Calculated properties

Pd4Te (Fdd2, #43), (010) facet, t_film = 13.2 Å by PBEsol => density of states N(E) averaged over approximately EF ± 0.2 eV 0.680 states/eV per atom
LaYAuSi3 (Fmmm, #69), neutral Si on the Au site, 24-atom supercell by HSE06 => density of states N(E) averaged over approximately EF ± 0.4 eV 0.275 states/eV per atom
C15 TiCo2 (Fd-3m), Pb substituting for Co, 1 in 16 by r²SCAN => spin polarization P close to the Fermi level -30.98 %, net spin magnetization integrated over the cell 14.01 μ_B, maximum local spin moment 1.548 μ_B
Ga3PSb2 (P3m1, #156), (11-20) facet, t_film = 6.3 Å by PBEsol => ionization energy 4.87 eV
KClF2 (R-3m, #166), (11-20) facet, t_film = 6.5 Å by SCAN+rVV10 => CBM depth below vacuum 2.68 eV
Cs2SiH6 (Fm-3m, #225) by HSE06 => calculated band gap 3.40 eV
Ca2Pd3AuSi4 (P-4m2, #115), neutral Pd on the Ca site, 30-atom supercell, elemental reference states by PBEsol => E_form 2.43 eV
IrNi3Se8 (P-3m1, #164), 2D sheet, 2 layers thick by PBEsol+DMFT => calculated band gap 0.00 eV
InAl5SbAs5 (Pm, #6) by r²SCAN => ρ_calc 4.169 g/cc, mean nearest-neighbor separation 2.491 angstrom, length of lattice vector a 7.138 angstrom, lattice constant b 4.123 angstrom, cell parameter along the c axis 10.10 angstrom, interaxial angle β in the conventional cell 90.08 deg
Y3CuSnS7 (P6_3, #173) by WC => calculated largest Eg near the Fermi energy 1.500 eV, calculated occupied-unoccupied gap 1.500 eV
Ta6CrRu (I4/mmm, #139), (100) facet, t_film = 6.7 Å by vdW-DF-cx => density of states N(E) averaged over approximately EF ± 0.2 eV 1.229 states/eV per atom
Ba2In2O5 (Pmm2, #25), neutral O-site vacancy (site 2 of 4), 36-atom supercell by PBEsol => calculated largest Eg near the Fermi energy 0.643 eV, calculated occupied-unoccupied gap 0.354 eV; vs experiment: Ba2In2O5 (Ima2): optical gap 2.94 eV (at an unstated temperature, by diffuse reflectance spectroscopy, on a polycrystal)